DFT results

Lu6IrTe2 (P-62m)
functional: optPBE-vdW
volume: 25.4 Å³ per atom

CsCuNa$_{2}$O$_{2}$ (Fmmm, No. 69)
functional: HSE06
computed band gap: 3.45 eV

Ag$_{3}$F$_{8}$Zn$_{2}$ (C2/m, No. 12), (010)-oriented surface, 9.6 Å slab
functional: PBEsol
density of states within about 0.2 eV of the Fermi level: 0.473 states/eV per atom

HgMg$_{2}$Se$_{5}$Zn$_{2}$ (I-4m2, No. 119), (100)-oriented surface, 4.1 Å slab
functional: PBEsol+D3
ionization potential: 5.58 eV

Ge$_{3}$S$_{2}$Se$_{3}$Sn$_{2}$ (Cm, No. 8)
functional: MACE-MPA-0 (machine-learned potential)
remark: without LO-TO splitting
highest zone-center phonon frequency: 230 cm⁻¹

Au$_{2}$Cu$_{5}$Pd$_{4}$ (C2/m, No. 12), (100)-oriented surface, 6.4 Å slab
functional: optB88-vdW
computed band gap: 0.00 eV

Ca$_{2}$GaMnO$_{5}$ (Cm, No. 8), N substituting for O (next to 1 Ga), 1 in every 20 substituted
functional: PBEsol
density of states within about 0.4 eV of the Fermi level: 0.091 states/eV per atom
spin polarisation near the Fermi level: 75.05 %
net spin moment of the cell: 14.98 μB
largest spin moment on one atom: 3.238 μB

La2Pd4InGe3 (P-4m2)
functional: r2SCAN
lattice constant a: 4.375 Å
lattice constant c: 10.55 Å

AsGa$_{2}$In$_{5}$P$_{6}$ (Cm, No. 8)
functional: PBEsol
bulk modulus: 69 GPa

Hf2Zr5C3N4 (Cm), neutral Zr vacancy (site 3 of 5), 42-atom cell, from the pure elements
functional: HSE06
remark: doubtful: it includes the strain energy of another functional's geometry
formation energy: 3.50 eV

BaMnP (P4/nmm, No. 129), (100)-oriented surface, 3.8 Å slab
functional: HSE03
remark: doubtful
work function: 3.16 eV

CaCr$_{2}$Se$_{4}$ (P2/m, No. 10), Ti substituting for Cr (site 2 of 2), 1 in every 8 substituted
functional: r2SCAN
remark: doubtful: two programs disagree under PBEsol
net spin moment of the cell: 22 μB

Sr2MgPoO6 (C2/m), neutral O vacancy (3-fold site), 30-atom cell
functional: r2SCAN
largest shift of a host atom: 0.260 Å

Au5Ag2 (P-1), neutral Au vacancy (next to 3 Ag and 9 Au), 28-atom cell, Ag-rich
functional: r2SCAN
formation energy: 0.57 eV

Ca5NbO6 (C2/m)
functional: OFR2
remark: doubtful: it includes the strain energy of another functional's geometry
formation energy: -2.70 eV per atom

Au4In5Sn3 (I-42m), Hg substituting for In (site 3 of 3), 20% Hg
functional: HISS
density of states within about 0.4 eV of the Fermi level: 0.265 states/eV per atom

Mg$_{4}$PtSi$_{2}$ (R-3m, No. 166), (11-20)-oriented surface, 4.4 Å slab
functional: HISS
remark: doubtful: it includes the strain energy of another functional's geometry
surface energy: 0.87 J/m²

PdF4 (I41md)
functional: WC
computed widest gap near the Fermi level: 0.947 eV
computed gap between filled and empty levels: 0.947 eV

Cu4TiTe4 (I-42m), neutral Cu-on-Ti antisite, 36-atom cell
functional: r2SCAN
mean outward shift of the defect site's first shell of neighbours: -0.016 Å
largest shift of a host atom: 0.098 Å

alpha-SrSiO3 (C2/c), B substituting for Si (site 1 of 2), 1 in 6
functional: PBEsol
net spin moment of the cell: 1 μB
largest spin moment on one atom: 0.332 μB

InPt$_{3}$ (P6$_{3}$/mmc, No. 194), (0001)-oriented surface, 4.6 Å slab
functional: r2SCAN
surface energy: 1.39 J/m²

CsNiBr3 (P63/mmc), neutral Ni vacancy, 30-atom cell
functional: GAM
net spin moment of the cell: 7.997 μB
largest spin moment on one atom: 1.272 μB

Na4Al2Sc2Te3Se5 (Cm)
functional: vdW-DF2
remark: doubtful: it includes the strain energy of another functional's geometry
formation energy: -1.13 eV per atom

SrZnO$_{2}$ (strontium zincate) (Pnma, No. 62)
functional: PBEsol
computed band gap: 2.17 eV
experiment: SrZnO2 (Pnma): band gap = 3.95 eV (nanostructure, optical absorption edge)

AlCr (Fd-3m, No. 227)
functional: PBEsol
largest spin moment on one atom: 1.297 μB

Zn2InAsN4 (Pmn21)
functional: PET-MAD-S 1.6 (machine-learned potential)
formation energy: -0.16 eV per atom

PdSnZr (P6$_{3}$/mmc, No. 194), (10-10)-oriented surface, 12.1 Å slab
functional: r2SCAN
density of states within about 0.2 eV of the Fermi level: 0.720 states/eV per atom

IrRh$_{2}$W (Amm2, No. 38), neutral missing Rh atom (site 3 of 3), simulation box of 32 atoms
functional: PBEsol
density of states within about 0.4 eV of the Fermi level: 0.630 states/eV per atom

HfNbZr$_{3}$, (010)-oriented slab, around 14 Å in thickness, indices relative to the ordered structure's axes
functional: MS-B86bl
work function: 3.63 eV

Ga$_{2}$SnTe (I-42d, No. 122), (110)-oriented surface, 13.1 Å slab
functional: HSE06
remark: doubtful: it includes the strain energy of another functional's geometry
surface energy: 0.46 J/m²

Co$_{4}$FeMn$_{5}$ (P4/mmm, No. 123), (110)-oriented surface, 7.9 Å slab
functional: optPBE-vdW
remark: doubtful: it includes the strain energy of another functional's geometry
surface energy: 2.83 J/m²

AgLaMgPd (R3m, No. 160), (11-20)-oriented surface, 4.6 Å slab
functional: HSE06
computed band gap: 0.00 eV